compound  space group  system  experiment  method  work function φ [eV]
Sr4Nb5O15  C2/m  (20-1) surface  -  r2SCAN  3.16
IrTe2(0001) surface  P-3m1, trigonal  -  IrTe2 (P-3m1): work function 5.3 eV (single crystal, (001) face, 298 K, photoemission secondary-electron edge)  r2SCAN+rVV10  5.15
Fe5Co4(105) surface  I4/mmm, tetragonal  -  -  r2SCAN  4.34
PbOsO3(100) surface  Fd-3m, cubic  -  -  r2SCAN+rVV10  4.05
Ti5MoN6  C2/m  (131) surface  -  r2SCAN  2.94
full-Heusler Pd2HfGa(211) surface  -  -  -  r2SCAN  4.04
MnNi2(001) surface  I4_1/amd, tetragonal  -  -  r2SCAN  4.52
TaRhGe(210) surface  Pnma, orthorhombic  -  -  r2SCAN  4.63
Ti2Ta3Mo4(219) surface  I4/mmm, tetragonal  -  -  r2SCAN  3.94
BaRh2B2(001) surface  I4/mmm, tetragonal  -  -  r2SCAN  2.10
YAlC  Cmcm  (021) surface  -  r2SCAN  2.88
CoPt8  I4/mmm  (301) surface  -  r2SCAN  5.55
InSi6Te8(0001) surface  R-3, rhombohedral  -  -  r2SCAN+rVV10  4.60
Tm2Ir2Cu(100) surface  Immm, orthorhombic  -  -  r2SCAN  3.83
Ti3Nb13(211) surface  Pm-3m, cubic  -  -  r2SCAN  4.08
SrIn3(10-10) surface  P6_3/mmc, hexagonal  -  -  r2SCAN+rVV10  3.07